DFT results

According to r2SCAN meta-GGA, monoclinic ThTc2Ru2B4 in P2/c (NSP calculation) has a calculated band gap of 0.00 eV.

According to an optimally tuned hybrid with spin-orbit coupling, Pt2SeBr2 in I-4m2 has a calculated band gap of 1.82 eV.

At the HSE06 hybrid DFT level, orthorhombic BaPbBr4 in Pmc21 shows a calculated band gap of 3.96 eV.

According to HSE06 hybrid DFT, YbCl2 in Pbca has a calculated band gap of 3.53 eV.

At the HSE06 hybrid DFT level, monoclinic Cs2BeSiO4 in C2 shows a calculated band gap of 6.37 eV.

At the r2SCAN meta-GGA level, Pt3Hg in I4/mmm shows a calculated band gap of 0.00 eV.

At the DFT (PBE) level, Zr5Ir6Ge6 in Im-3m shows a calculated band gap of 0.00 eV.

At the DFT (PBE) level, rhombohedral MgS2O6 in R-3 shows a calculated band gap of 4.46 eV.

According to r2SCAN+U, orthorhombic CrAsO3 in Pnma has a calculated band gap of 1.52 eV.

At the r2SCAN meta-GGA level, orthorhombic K3Li2CuS3 in Pmmn shows a calculated band gap of 2.03 eV.

At the r2SCAN meta-GGA level, CrO2H in R-3m shows a calculated band gap of 2.84 eV. Experimentally, CrO2H (phase not stated) has an optical gap of 3.0 eV (n-type inner layer of passive film on Cr, pH 8.5 buffer, photocurrent spectroscopy).

At the r2SCAN meta-GGA level, orthorhombic RbBaSrCd6 in Imm2 shows a calculated band gap of 0.00 eV.

At the an optimally tuned hybrid level, triclinic Ca(ClO4)2·4H2O in P-1 shows a calculated band gap of 10.66 eV.

According to HSE06+D3, trigonal SrCd2I6 in P-3m1 has a calculated band gap of 3.19 eV.

According to DD-r2SCANH with spin-orbit coupling, monoclinic CuNbO3 in C2/m has a calculated band gap of 2.48 eV. Experimentally, CuNbO3 (C2/m) has a band gap of 2.0 eV.

At the HSE06 hybrid DFT level, Tl2InBr3 in Amm2 shows a calculated band gap of 2.10 eV.

At the r2SCAN meta-GGA level, rhombohedral Ca2Pd6Zn11 in R-3m shows a calculated band gap of 0.00 eV.

At the HSE06 hybrid DFT level, triclinic Si(BO3)Cl in P-1 shows a calculated band gap of 7.62 eV.

At the r2SCAN+U level, triclinic CrHfF6 in P-1 shows a calculated band gap of 1.98 eV.

According to HSE06 hybrid DFT, Na2(HSO4)2·H2O in P1 has a calculated band gap of 7.39 eV.

At the r2SCAN meta-GGA level, RaOs2O6 in Cmcm shows a calculated band gap of 0.49 eV.

At the r2SCAN+D4 level, LuOBr in Pmmn shows a calculated band gap of 5.06 eV.

At the r2SCAN meta-GGA level, Zr2Fe3Au in P63/mmc shows a calculated band gap of 0.00 eV.

According to r2SCAN meta-GGA, orthorhombic UVC2 in Pnma has a calculated band gap of 0.00 eV.